Calculated properties

Hf3Zr2SSe9 (P3m1); rVV10; average volume per atom: 25.6 A^3/atom
NiB2 (P6_3/mmc); rVV10; average volume per atom: 8.2 A^3/atom
YNiAl2 (P4/mmm); PET-OMAD-S (machine-learned potential); average volume per atom: 17.2 A^3/atom
Ca2La4Pd3Pt3 (I4/mmm); HSE06; average volume per atom: 23.8 A^3/atom
In4AuSb5 (R3m); PBEsol; average volume per atom: 33.2 A^3/atom
GeSi3 (P3m1), at 8 GPa; LDA; average volume per atom: 18.9 A^3/atom
PtCoO2 (R-3m), +1.2% biaxial strain in the (0001) plane; r²SCAN; average volume per atom: 10.4 A^3/atom
RuPt (P4/nmm); PBEsol; average volume per atom: 14.2 A^3/atom
ZrSiNbN3 (P3m1); PBEsol; average volume per atom: 9.9 A^3/atom
KNaAl2Po3Te (C2); LDA; average volume per atom: 30.5 A^3/atom
Mg2Cd2HgTe5 (R3m); LDA; average volume per atom: 33.0 A^3/atom
ZnPt2In (Pmm2); PET-OMat-S (machine-learned potential); average volume per atom: 16.5 A^3/atom
HfWSi2C4 (P3m1); PET-OMAD-S (machine-learned potential); average volume per atom: 12.2 A^3/atom
Sc2HfO4 (Cmmm); PBEsol; average volume per atom: 12.1 A^3/atom
Ni5GeAs (P4/mmm); optB86b-vdW; average volume per atom: 12.1 A^3/atom
Bi2Te3-type indium(III) telluride, +1.2% uniaxial strain along [0001]; r2SCAN+D3(BJ); average volume per atom: 31.1 A^3/atom; vs measured: unstrained In2Te3 (F-43m): volume 35.18 Å³/atom (diffraction)
CsSrP (R-3m); r²SCAN; average volume per atom: 40.5 A^3/atom
Ti4Ga3 (P6/mmm); r²SCAN; average volume per atom: 15.6 A^3/atom
W2NbIr (P4_2/mmc); r2SCAN+SOC; average volume per atom: 16.0 A^3/atom
CsRb5Au2Br4 (C2/m), -0.5% biaxial strain in the (001) plane; BEEF-vdW; average volume per atom: 46.7 A^3/atom
Ba5Ta4O15 (P-3m1), +1.6% uniaxial strain along [1-100]; r²SCAN; average volume per atom: 14.5 A^3/atom; vs measured: unstrained Ba5Ta4O15 (P-3m1): volume 14.23 Å³/atom (diffraction)
dicobalt carbide (Co2C) (Pnnm), +1.2% uniaxial strain along [100]; MACE-MPA-0 (machine-learned potential); average volume per atom: 9.2 A^3/atom; vs measured: unstrained Co2C (Pnnm): volume 9.38 Å³/atom (diffraction)
ordered MnAs2.5P1.5 (P1); r2SCAN+rVV10; average volume per atom: 16.5 A^3/atom
BeNa2SnS4 (I-4); PET-OMat-S (machine-learned potential); average volume per atom: 23.1 A^3/atom
MgGe2O5 (Cmcm); PET-OMat-S+D3(BJ) (machine-learned potential); average volume per atom: 10.9 A^3/atom
Pb2Sn2SeTe3 (R3m); PBEsol; average volume per atom: 31.0 A^3/atom
Ti2Pd2Au2InAl (P-4m2); PET-OMat-S (machine-learned potential); average volume per atom: 16.8 A^3/atom
SrNbO3 (I4/mcm); PBEsol; average volume per atom: 12.9 A^3/atom; vs measured: SrNbO3 (Pnma): volume 13.07 Å³/atom (diffraction)
antimony sulfochloride (SbSCl) (C2/m); HSE06+D3(BJ); average volume per atom: 24.0 A^3/atom
La2LuZr3Ga4 (C222); HSE06; average volume per atom: 24.5 A^3/atom
ordered CdS0.5Te0.5 (Pmn2_1), at 1.5 GPa; PET-OMAD-S (machine-learned potential); average volume per atom: 28.2 A^3/atom
SrRh3Ga2 (P6/mmm); HSE06; average volume per atom: 17.7 A^3/atom